Computed values

| Crystal | Space group | Case | experiment | Method | Calculated E_gap [eV] |
|---|---|---|---|---|---|
| Tm-In compound Tm2In | P63/mmc | - | - | HSE06 hybrid DFT | 0.00 |
| SnIn2Si3O11 | P1 | - | - | optB88-vdW | 2.23 |
| Ca3GeO | Imma | - | band gap 0.8 eV (powder, diffuse reflectance) | r2SCAN meta-GGA | 0.39 |
| lutetium tungsten sulfide (Lu6WS12) | R-3 | - | - | HSE06 hybrid DFT | 1.26 |
| ordered ZnS0.75Se0.25 | Amm2 | - | - | HSE06 hybrid DFT | 2.83 |
| Hg3Cd4S6Se | R3m | at a pressure of 2 GPa | - | optB88-vdW | 0.00 |
| BaYTe2 | R-3m | - | - | HSE06 hybrid DFT | 0.00 |
| yttrium copper selenide (YCuSe2) | R-3m | - | - | PBEsol+U | 1.68 |